{"compound": "BiSe₃", "space_group": "P4/mmm", "method": "PBE+D4", "V/N [Å³/atom]": 26}
{"compound": "BC8 Ge", "measured": "Ge (Fd-3m): volume = 22.63 Å³/atom (298 K, diffraction)", "method": "GGA-PBEsol", "V/N [Å³/atom]": 22}
{"compound": "ZrTi₂Cr₂N₅", "space_group": "R3m", "method": "GGA-PBE", "V/N [Å³/atom]": 10}
{"compound": "SrMn₂Nb₂O₉", "space_group": "Cmc2₁", "method": "PBE+U", "V/N [Å³/atom]": 13}
{"compound": "KLaSn₂O₆", "space_group": "Amm2", "method": "PET-OMat-S (machine-learned potential)", "V/N [Å³/atom]": 14}
{"compound": "GeHfO4", "space_group": "Cmmm", "measured": "GeHfO4 (I41/a): volume = 10.34 Å³/atom (diffraction)", "method": "GGA-PBEsol", "V/N [Å³/atom]": 11}
{"compound": "Sc₂InAl₃Mg₃O₁₂", "space_group": "Cm", "system": "+0.5% (001) biaxial strain", "method": "r²SCAN", "V/N [Å³/atom]": 11}
{"compound": "K₃Cu₃As₂", "space_group": "R3̄m", "system": "+1.5% (0001) biaxial strain", "method": "SevenNet-0 (machine-learned potential)", "V/N [Å³/atom]": 26}